Simulation summary

When Cs₂KRbCa₄Sb₄ (I4mm, tetragonal) (uniaxial strain ∥ [100]: -0.5%) is calculated with MACE-MPA-0 (machine-learned potential), the atomic volume is 41 Å³/atom.
When Y₂RhGa₃ (Cm, monoclinic) is calculated with PET-OMAD-S (machine-learned potential), the modulus of rigidity (Hill average) is 39.92 GPa, the aggregate Young's modulus Y (VRH) is 104.2 GPa, the ν (Hill average) is 0.306, the isotropic aggregate V_P is 4.485 km/s, the polycrystalline transverse sound velocity is 2.373 km/s and the θ_D from the mean sound velocity is 295.3 K.
We ran DFT (LDA) on Ag₃CuS₂ (R-3m, rhombohedral) (remark: doubtful: it includes the strain energy of another functional's geometry) and found that its enthalpy of formation is 0.0 eV per atom.
We ran PET-OMAD-S (machine-learned potential) on CdScAu₂Si₂ (P-6m2, hexagonal) and found that its c44 is 37.93 GPa, its ν (Hill average) is 0.318, its isotropic aggregate V_P is 4.170 km/s, its polycrystalline transverse sound velocity is 2.156 km/s and its θ_D from the mean sound velocity is 276.5 K.
We ran DFT (r2SCAN) on Ba₃Y (P-6m2, hexagonal) and found that its minimum optical phonon frequency ω_min at the Γ point (imaginary modes negative) is 17.31 1/cm.
When CaMgLaAg (F-43m, cubic) is calculated with PET-MAD-S 1.6 (machine-learned potential), the modulus of rigidity (Hill average) is 18.77 GPa, the aggregate Young's modulus Y (VRH) is 48.22 GPa, the c11 is 52.38 GPa, the c12 is 29.81 GPa, the c44 is 26.38 GPa and the ν (Hill average) is 0.285.
When BSiPN₄ (R3, rhombohedral) is calculated with PBEsol+D3, the enthalpy of formation is -1.1 eV per atom.
We ran DFT (r2SCAN) on GeSnSe2 (P4/mmm) (remark: without LO-TO splitting) and found that its top zone-centre optical mode is 108 1/cm.
When Mg₃N₂ (P6₃/mmc, hexagonal) (ε_biax = +3% in the (0001) plane) is calculated with DFT-PBEsol, the theoretical VBM–CBM gap is 1.2 eV. As measured, unstrained Mg3N2 (Ia-3) has a band gap of 2.8 eV.
We ran DFT-PBEsol on TaIrCoAl (P4mm, tetragonal) and found that its ρ is 14.10 g cm⁻³, its average nearest-neighbor distance is 2.543 Å, its cell length a is 2.842 Å, its lattice constant c is 6.695 Å and its Ir-site bond length averaged over the 14 nearest neighbours is 2.819 Å.
When CaSnTi₂O₆ (Amm2, orthorhombic) is calculated with DFT-PBEsol, the theoretical VBM–CBM gap is 1.6 eV.
When ZrRhPtPd (Pmmm, orthorhombic) is calculated with hybrid DFT (HSE06), the polycrystalline transverse sound velocity is 2.811 km/s and the θ_D from the mean sound velocity is 373.8 K.
When K₂Li₂SnSe₄ (C2/m, monoclinic) is calculated with WC, the average electron effective mass is 0.15 m_0.
When LuBiO4 (C2/c) is calculated with DFT (LDA), the average electron effective mass is 0.25 m_0.
When Lu₄S₃O₄ (Amm2, orthorhombic) (in the unit cell of Y₄S₃O₄) is calculated with DFT (r2SCAN), the minimum optical phonon frequency ω_min at the Γ point (imaginary modes negative) is 42.41 1/cm, the average ε_∞ is 5.701 and the isotropically averaged refractive index n(λ → ∞) is 2.388.
When MoPt₂Ag (P4/mmm, tetragonal) is calculated with DFT-PBEsol, the minimum optical phonon frequency ω_min at the Γ point (imaginary modes negative) is 92.56 1/cm.